Computed values

Q: What does PET-MAD-S 1.6 (machine-learned potential) give for Hf3Sb (Pm-3n)?
A: The ΔHf is -0.36 eV atom⁻¹.

Q: What does SevenNet-l3i5 (machine-learned potential) give for ordered Ag2Sn0.75Ge0.25 (P1)?
A: The GH is 6.58 GPa, the modulus of elasticity (Hill average) is 19.16 GPa, the ω_max(Γ) of the simulation cell is 115.4 cm⁻¹, the ΔE_mix vs. C2/m Ag2Sn and C2/m Ag2Ge is 0.118 meV/atom, the Poisson's ratio (Voigt–Reuss–Hill average) is 0.455 and the speed of sound (longitudinal, polycrystalline) is 2.993 km s⁻¹.

Q: What does r²SCAN+rVV10 give for ordered Zr0.5Hf0.5S1.5Te0.5 (P3m1) ((0001) biaxial strain, ε = +1%)?
A: The volume is 25.2 Å3/atom.

Task: estimate the SOGGA11 result for YZrCu2Ga2 (P-6m2).
Answer: DOS near EF (about ±0.2 eV) 0.769 states/eV per atom

Task: estimate the rVV10 result for VTe2 (P63mc).
Answer: softest optical mode frequency at q = 0 (negative if unstable) 22.75 cm⁻¹

Q: What does PBEsol give for wulfenite (PbMoO4) (at a pressure of 9 GPa)?
A: The volume is 13.3 Å3/atom.
In experiments on PbMoO4 (I41/a) at ambient pressure, the volume is 14.88 Å³/atom (diffraction).

Q: What does PBEsol give for CoZnSb (F-43m)?
A: The second-order elastic constant C44 is 45.12 GPa, the direction-averaged ωp is 6.133 eV, the mean ρ0 × λ over crystal directions is 7.775 10⁻¹⁶ Ω m², the Poisson's ratio (Voigt–Reuss–Hill average) is 0.347, the speed of sound (longitudinal, polycrystalline) is 4.660 km s⁻¹ and the shear sound speed (polycrystalline) is 2.256 km s⁻¹.

Q: What does PBEsol give for InAsO4 (I-4) (remark: doubtful)?
A: The orientationally averaged effective hole mass (harmonic average) is 4.325 m_0.

Q: What does PET-OMAD-S (machine-learned potential) give for PbTe3 (P4/mmm)?
A: The softest optical mode frequency at q = 0 (negative if unstable) is 29.42 cm⁻¹.

Q: What does SevenNet-0 (machine-learned potential) give for Hf2CoP (Amm2)?
A: The ΔHf is -0.93 eV atom⁻¹.

Task: estimate the PBEsol result for Ba3PCl3 (Pm-3m).
Answer: effective mass of electrons 0.39 m_0

Task: estimate the PET-MAD-S 1.6 (machine-learned potential) result for CaAuAs (P-6m2) (under uniaxial strain of +3% in the [1-100] direction).
Answer: softest optical mode frequency at q = 0 (negative if unstable) 49.07 cm⁻¹

Task: estimate the vdW-DF result for ZrSi2C3 (Imm2) (under uniaxial strain of +1.5% in the [010] direction).
Answer: volume 12.8 Å3/atom

Q: What does SOGGA give for BaVO2H (P4/mmm)?
A: The ΔHf is -2.00 eV atom⁻¹.

Q: What does r2SCAN give for NaSr2AcTe3Se (Pm)?
A: The effective mass of electrons is 0.43 m_0.

Task: estimate the rVV10 result for 2H-WTe2 (P63/mmc) ((0001) biaxial strain, ε = +1.6%).
Answer: volume 27.2 Å3/atom

Task: estimate the QSGW result for B3 MgTe.
Answer: calculated band gap 4.34 eV
Experiment gives MgTe (F-43m) a band gap of 3.5 eV (quoted in the Experimental column of Table 1).

Task: estimate the PBEsol result for ScPdAs (F-43m).
Answer: incompressibility 120 GPa

Q: What does N12 give for TiPdGe (P-62m) (-0.5% uniaxial strain along [11-20])?
A: The DOS near EF (about ±0.2 eV) is 0.509 states/eV per atom, the E_strain is 0.274 meV/atom and the uniaxial stress σ (positive in tension) is -0.838 GPa.

Q: What does r2SCAN give for Gd3GaO (P-4m2)?
A: The ΔHf is -1.47 eV atom⁻¹.

Task: estimate the rVV10 result for HfSn3S7Se (P3m1).
Answer: ΔHf -0.76 eV atom⁻¹

Q: What does MACE-MPA-0 (machine-learned potential) give for ordered In0.25Ga0.5Al0.25Sb (P-42m) (remark: without LO-TO splitting)?
A: The highest phonon wavenumber at q = 0 (without LO–TO splitting) is 284 cm⁻¹.

Q: What does HSE06 give for TlRhF6 (R-3)?
A: The ΔHf is -1.83 eV atom⁻¹.

Task: estimate the SevenNet-0 (machine-learned potential) result for Co2GaBiO6 (R3) (remark: not the ground state).
Answer: second-order elastic constant C44 47.99 GPa, Poisson's ratio (Voigt–Reuss–Hill average) 0.341, speed of sound (longitudinal, polycrystalline) 5.205 km s⁻¹, shear sound speed (polycrystalline) 2.559 km s⁻¹ and Debye temperature ΘD from the average sound velocity 383.5 K